Calculated properties

Crystal & Space group & Case & Theory & Remark & Result & experiment \\
\hline
CsPbInCl6 & P312 & Sn substituting for In, 16.7% Sn & r2SCANh & - & calculated widest band gap in the vicinity of the Fermi level 1.809 eV; calculated energy of the lowest unoccupied state relative to the highest occupied state 1.105 eV; total magnetization of the cell 1 Bohr magnetons; max. atomic spin moment m$_{s}$ 0.342 Bohr magnetons & - \\
CsIO$_{3}$ & Pmn2$_{1}$, #31 & - & HISS & - & calculated widest band gap in the vicinity of the Fermi level 5.052 eV; calculated energy of the lowest unoccupied state relative to the highest occupied state 5.052 eV & CsIO3 (R3m): band gap 4.2 eV (powder) \\
Lu$_{2}$Ba$_{2}$O$_{5}$ & P4/mmm, #123 & - & HSE & - & calculated widest band gap in the vicinity of the Fermi level 3.428 eV; calculated energy of the lowest unoccupied state relative to the highest occupied state 3.428 eV & - \\
Cu$_{3}$BaO$_{4}$ & Cmmm, #65 & tin substitutional on copper (site 2 of 2), 1/12 substitution & HSE & doubtful & calculated widest band gap in the vicinity of the Fermi level 2.134 eV; calculated energy of the lowest unoccupied state relative to the highest occupied state 2.134 eV; total magnetization of the cell 3 Bohr magnetons; max. atomic spin moment m$_{s}$ 0.657 Bohr magnetons & - \\
MnRbO$_{2}$ & P-1, #2 & - & LDA+U & not the ground state & calculated widest band gap in the vicinity of the Fermi level 1.616 eV; calculated energy of the lowest unoccupied state relative to the highest occupied state 1.616 eV & - \\
SnPt3Se8 & C2/m & - & HSE06+D3(BJ) & - & calculated widest band gap in the vicinity of the Fermi level 0.386 eV; calculated energy of the lowest unoccupied state relative to the highest occupied state 0.386 eV & - \\
AlGa$_{2}$InO$_{6}$ & R-3, #148 & neutral aluminum vacancy, simulation box of 40 atoms & DD-r2SCANH & - & calculated widest band gap in the vicinity of the Fermi level 3.403 eV; calculated energy of the lowest unoccupied state relative to the highest occupied state 1.115 eV; total magnetization of the cell 3 Bohr magnetons; max. atomic spin moment m$_{s}$ 0.393 Bohr magnetons & - \\
Pt$_{2}$TiZrSi$_{2}$ & R3m, #160 & - & HSE & - & calculated widest band gap in the vicinity of the Fermi level 1.783 eV; calculated energy of the lowest unoccupied state relative to the highest occupied state 1.783 eV & - \\
Ga$_{4}$CaO$_{7}$ & C2/c, #15 & lead substitutional on gallium (site 2 of 2), 1/8 substitution & r2SCAN0 & doubtful & calculated widest band gap in the vicinity of the Fermi level 2.002 eV & - \\
Al$_{2}$In$_{3}$P$_{3}$Sb$_{2}$ & Cm, #8 & germanium substitutional on phosphorus (site 3 of 3), 1/9 substitution & HSE & - & calculated widest band gap in the vicinity of the Fermi level 0.973 eV; calculated energy of the lowest unoccupied state relative to the highest occupied state 0.000 eV & - \\
BaNiO3 & P6_3mc, hexagonal & substitutional Ca impurity at the Ba site (Ca(Ba)), 1 in 6 & HSE & - & calculated widest band gap in the vicinity of the Fermi level 3.272 eV; calculated energy of the lowest unoccupied state relative to the highest occupied state 3.272 eV & - \\
MoO$_{3}$ & Pnna, #52 & nitrogen substitutional on oxygen (next to 2 Mo), 1/24 substitution & HSE & - & calculated widest band gap in the vicinity of the Fermi level 1.708 eV; calculated energy of the lowest unoccupied state relative to the highest occupied state 1.708 eV; total magnetization of the cell 1 Bohr magnetons; max. atomic spin moment m$_{s}$ 0.670 Bohr magnetons & undoped MoO3 (Pnma): band gap 2.9 eV (crystalline) \\
VTa$_{2}$O$_{6}$ & P4$_{2}$/mnm, #136 & zirconium substitutional on tantalum, 1/8 substitution & r2SCAN+D3(BJ) & not the ground state & calculated widest band gap in the vicinity of the Fermi level 0.478 eV; calculated energy of the lowest unoccupied state relative to the highest occupied state 0.000 eV & - \\
Cd$_{8}$LuS$_{9}$ & Cm, #8 & intermediate defect pair & HSE & - & calculated widest band gap in the vicinity of the Fermi level 2.263 eV; calculated energy of the lowest unoccupied state relative to the highest occupied state 0.000 eV & - \\
MoWSn$_{2}$S$_{8}$ & P3m1, #156 & neutral sulfur-on-tin antisite (site 1 of 2), simulation box of 36 atoms & B1WC & - & calculated widest band gap in the vicinity of the Fermi level 0.521 eV; calculated energy of the lowest unoccupied state relative to the highest occupied state 0.521 eV & - \\
3R β-CuCNS & R3m, #160 & molybdenum substitutional on copper, 1/8 substitution & r²SCAN & - & calculated widest band gap in the vicinity of the Fermi level 0.400 eV; calculated energy of the lowest unoccupied state relative to the highest occupied state 0.000 eV & CuCNS (β, R3m): optical gap 3.6 eV (p-type, absorption edge at 345 nm, diffuse reflectance) \\
SnPb$_{5}$S$_{5}$Se & P3m1, #156 & bismuth substitutional on tin, 1/4 substitution & mTASK & - & calculated widest band gap in the vicinity of the Fermi level 1.121 eV; calculated energy of the lowest unoccupied state relative to the highest occupied state 0.000 eV & - \\
Cd4S3Se & Pmn21 & Ga substituting for Cd (site 1 of 3), 1 in 16 & HSE & - & calculated widest band gap in the vicinity of the Fermi level 1.842 eV; calculated energy of the lowest unoccupied state relative to the highest occupied state 0.000 eV & - \\
wolframite-type WMgO$_{4}$ & P2/c, #13 & silver substitutional on tungsten, 1/4 substitution & DSH & doubtful & calculated widest band gap in the vicinity of the Fermi level 2.597 eV & undoped WMgO4 (wolframite, P2/c): band gap 4.06 eV (direct, optical absorption) \\
rhombohedral FeBiO$_{3}$ & R3c, #161 & tantalum substitutional on iron, 1/6 substitution & DD-r2SCANH & - & calculated widest band gap in the vicinity of the Fermi level 1.668 eV; calculated energy of the lowest unoccupied state relative to the highest occupied state 0.159 eV; total magnetization of the cell 3 Bohr magnetons; max. atomic spin moment m$_{s}$ 4.001 Bohr magnetons & - \\
Mo$_{2}$WSe$_{4}$Te$_{2}$ & - & arsenic substitutional on selenium (site 2 of 4) in a sheet, 1/12 substitution & optB86b-vdW & - & calculated widest band gap in the vicinity of the Fermi level 1.257 eV; calculated energy of the lowest unoccupied state relative to the highest occupied state 0.000 eV & - \\
In4S3Se3 & Pm & - & r2SCAN+D3(BJ) & - & calculated widest band gap in the vicinity of the Fermi level 0.852 eV; calculated energy of the lowest unoccupied state relative to the highest occupied state 0.852 eV & - \\
Hf2Pt2S3Se5 & P3m1 & Ta substituting for Hf (site 2 of 2), 1 in 8 & TASK & - & calculated widest band gap in the vicinity of the Fermi level 0.361 eV; calculated energy of the lowest unoccupied state relative to the highest occupied state 0.000 eV & - \\
CdHg3Se4 & Pmn21 & - & HSE & - & calculated widest band gap in the vicinity of the Fermi level 0.298 eV; calculated energy of the lowest unoccupied state relative to the highest occupied state 0.298 eV & - \\
ordered CsBr$_{0.6}$I$_{0.4}$ & C2/m, #12 & neutral bromine vacancy (5-fold site), simulation box of 30 atoms & HSE & - & calculated widest band gap in the vicinity of the Fermi level 3.991 eV; calculated energy of the lowest unoccupied state relative to the highest occupied state 0.307 eV; total magnetization of the cell 1 Bohr magnetons; max. atomic spin moment m$_{s}$ 0.029 Bohr magnetons & - \\
SnZrBa$_{2}$O$_{6}$ & I4/mmm, #139 & fluorine substitutional on oxygen, 1/18 substitution & DD-r2SCANH & doubtful: a missing or small moment may come from starting with too little spin, or none & calculated widest band gap in the vicinity of the Fermi level 4.366 eV; calculated energy of the lowest unoccupied state relative to the highest occupied state 0.000 eV; total magnetization of the cell 0.000 Bohr magnetons; max. atomic spin moment m$_{s}$ 0.000 Bohr magnetons & undoped BaZr0.5Sn0.5O3 (alloy, Pm-3m): band gap 4.2 eV (UV-vis diffuse reflectance at room temperature) \\
Al$_{2}$BAs$_{3}$ & I-4m2, #119 & - & LDA & - & calculated widest band gap in the vicinity of the Fermi level 0.741 eV; calculated energy of the lowest unoccupied state relative to the highest occupied state 0.741 eV & - \\
Hg$_{3}$Te$_{2}$Cl$_{2}$ & I2$_{1}$3, #199 & iodine substitutional on tellurium, 1/8 substitution & GGA-PBEsol & - & calculated widest band gap in the vicinity of the Fermi level 1.627 eV; calculated energy of the lowest unoccupied state relative to the highest occupied state 0.000 eV & undoped Hg3Te2Cl2 (I213): band gap 3.0 eV \\
ordered Cd$_{0.125}$Zn$_{0.875}$Te & Cm, #8 & copper substitutional on zinc (site 6 of 7), 1/21 substitution & HSE & - & calculated widest band gap in the vicinity of the Fermi level 1.834 eV; calculated energy of the lowest unoccupied state relative to the highest occupied state 0.000 eV & - \\
HgCuF$_{5}$ & P-1, #2 & bromine substitutional on fluorine (next to 2 Cu), 1/20 substitution & HSE & doubtful & calculated widest band gap in the vicinity of the Fermi level 1.981 eV & - \\
AlKSiO$_{4}$ & I-4, #82 & - & GGA-PBEsol & - & calculated widest band gap in the vicinity of the Fermi level 4.709 eV; calculated energy of the lowest unoccupied state relative to the highest occupied state 4.709 eV & - \\
Sb$_{4}$Te$_{3}$ & R-3m, #166 & - & PBE0 & doubtful & calculated widest band gap in the vicinity of the Fermi level 0.643 eV; calculated energy of the lowest unoccupied state relative to the highest occupied state 0.643 eV & - \\